Simulation summary

PBE run on GaAlS3 (space group C2/m), (100) surface, 15.1 Å film finished: ionization potential = 6.24 eV
PBEsol run on zincblende Si₀.₅Ge₀.₅, (110) surface, H-capped slab of thickness 9.8 Å finished: ionization potential = 4.47 eV
PBEsol run on monoclinic ordered Sc₀.₆Al₀.₄N (space group No. 12), (100) surface, film 17.7 angstroms in thickness finished: ionization potential = 4.93 eV
PBE+D2 run on cubic MgO (magnesia) (space group No. 225), (001) surface, film 8.4 angstroms in thickness finished: ionization potential = 5.24 eV [expt.: MgO (Fm-3m): ionisation energy 6.7 eV (MIES)]
rev-vdW-DF2 run on β-Sn3N4 (space group P63/m), (0001) surface, 3.4 Å film finished: ionization potential = 6.33 eV [expt.: Sn3N4 (Fd-3m): ionisation energy 5.9 eV (film)]
PBE0 run on tetragonal InScY₂N₄ (space group No. 139), (100) surface, film 9.5 angstroms in thickness finished: ionization potential = 4.30 eV
rev-vdW-DF2 run on trigonal Sc₂Ge₂S₅ (space group No. 164), two-dimensional crystal, 2-layer slab finished: ionization potential = 6.19 eV
LDA run on trigonal MoSeTe (space group No. 164), two-dimensional crystal, 2-layer slab finished: ionization potential = 5.67 eV